WSeTe (P-3m1) by vdW-DF-cx → formation energy per atom -0.22 eV atom⁻¹
alpha-GeTe (R3m) by r2SCAN+rVV10 → formation energy per atom -0.05 eV atom⁻¹ [measured: formation enthalpy = -49.6 kJ/mol (at 298 K)]